1. rock-salt YSe (space group Fm-3m): r2SCAN volume 23.9 Å³/atom [experimental value: volume 23.19 Å³/atom (diffraction)]
2. Cu2 Hg1 S3 Sn1 Te1 (space group Cm), [001], [010] shear strain component = +5.4%: PBEsol mean distance to the nearest neighbour 2.369 Å, shortest distance from S to its first shell of neighbours 2.256 Å, longest distance from S to its first shell of neighbours 2.612 Å
3. delafossite CuAlO$_{2}$ (space group R$\bar{3}$m), uniaxially strained by +1% along [1$\bar{1}$00]: PBEsol volume 10.0 Å³/atom [experimental value: unstrained CuAlO2 (R-3m): volume 10.04 Å³/atom (diffraction)]
4. Ag1 F1 Pb1 Te1 (space group P4/nmm): SevenNet-l3i5 (machine-learned potential) formation energy -1.01 eV/atom
5. zircon-type YbAsO$_{4}$, uniaxially strained by -3% along [001]: r2SCAN electron effective mass 0.43 m_e
6. B2 Fe3 Ho1 (space group P6/mmm): HSE06 (remark: doubtful) density of states within about 0.2 eV of the Fermi level 0.576 states/eV per atom
7. Ca1 Ge2 Rh3 (space group P6/mmm), uniaxially strained by -2% along [0001]: HSE06 (remark: doubtful: differences from other cells or methods may come from unequal k-meshes, smearings or other settings) density of states within about 0.2 eV of the Fermi level 0.272 states/eV per atom
8. N3 V4 (space group I4/mmm): BLYP (remark: doubtful: it includes the strain energy of another functional's geometry) formation energy -1.14 eV/atom
9. Ni12 Si7 Zr2 (space group P$\bar{3}$), (11$\bar{2}$0) in-plane biaxial strain of -3.6%: PBEsol theoretical band gap 0.00 eV
10. Mg3SSe2 (space group P3m1): AM05 hole mass (harmonic mean over directions) 0.745 m_e
11. Mo6IrRh (space group Pm-3): HSE06 formation energy -0.01 eV/atom
12. Co1 La1 Ni1 Sn2 (space group P4/nmm): PBEsol magnetic moment 0.10 μB/atom
13. Al1 Co1 Cr6 (space group P4/mmm): PBEsol+DMFT largest lasting moment of a d shell in the paramagnet 0.702 μB, largest instantaneous moment of a d shell 2.128 μB, mass enhancement of the quasiparticles 1.806
14. La1 O3 Y1 (space group Imma), (100) in-plane biaxial strain of +2%: HSE06+BSE refractive index at 589 nm with excitons 2.132
15. Pb2Sn2MgS5 (space group R3m), at 8 GPa: OFR2 density of states within about 0.2 eV of the Fermi level 0.044 states/eV per atom
16. O1 S1 Sr1 (space group Imm2): PBEsol formation energy -1.78 eV/atom